HSE06+D3 run on triclinic ordered ReSe0.5Te1.5 [P-1], two-dimensional (2D) nanosheet, 1 layer finished: theoretical energy gap = 1.6 eV
DFT-HSE06 run on rhombohedral NiMgO3 [R-3] (remark: doubtful) finished: directionally averaged hole effective mass (harmonic mean) = 1.499 m_e
DFT-r2SCAN run on tetragonal Cu3SbSe4 [I-42m], substitutional Re impurity at the Sb site, 1 in 4 finished: substitutional energy = 1.0 eV
DFT-r2SCAN run on Bi2La3Se, slab cut parallel to the (10-10) plane, about 12 Å thick (on the ordered crystal's own axes), with As for the outermost Bi finished: work function Φ = 3.0 eV
DFT-r2SCAN run on Y5ScSb6 [C2/m], Ge substituting for Sb (site 2 of 2), 1 in 18 finished: unit cell dimension a = 7.522 Å, lattice parameter b = 13.03 Å, cell parameter along the c axis = 7.520 Å, mean dopant-site bond length (CN = 6) = 2.948 Å, relative variation of the volume per atom = -0.818 %
DFT-HSE06 run on MnSn [P6/mmm] finished: net spin moment = 1.8 Bohr magnetons per atom
DFT-PBEsol run on tetragonal AuRu4Sc5 [P4/mmm] finished: E_form = -0.6 eV per atom
TASK run on trigonal OsRuSrO6 [P312] (remark: doubtful: a missing or small moment may come from starting with too little spin, or none) finished: largest single-site spin moment (m_max) = 0.002 μB
Stillinger-Weber (force field) run on Cd2HgS2Te [Imm2] finished: Voigt–Reuss–Hill shear modulus = 27.39 GPa, Hill-averaged Young's modulus = 70.42 GPa, Voigt-Reuss-Hill Poisson ratio ν_VRH = 0.285, longitudinal acoustic velocity (polycrystalline average) = 3.835 km s⁻¹, isotropic aggregate VS = 2.102 km s⁻¹, Debye temperature from elastic constants = 231.0 K
DFT-PBEsol run on SrY2O4 [Fd-3m] finished: Voigt-Reuss-Hill Poisson ratio ν_VRH = 0.344, longitudinal acoustic velocity (polycrystalline average) = 5.997 km s⁻¹, isotropic aggregate VS = 2.928 km s⁻¹, Debye temperature from elastic constants = 385.9 K; vs experimental value: SrY2O4 (Pnma): longitudinal speed of sound = 6.175 km/s (polycrystal, 99% dense, ultrasonic pulse-echo), transverse speed of sound = 3.479 km/s (polycrystal, 99% dense, ultrasonic pulse-echo), Debye temperature = 471 K (ceramic, from elastic constants, 98.8% dense, sound velocity)
DFT-r2SCAN run on cubic TaTlF6 (001) [Fm-3m], 9.4 Å film finished: IP = 8.7 eV
DFT-r2SCAN run on tetragonal ordered Ge0.375Si0.625 [P-4m2], substitutional P impurity at the Si site (next to 2 Ge and 2 Si), 1 in 20 finished: substitutional energy = 0.4 eV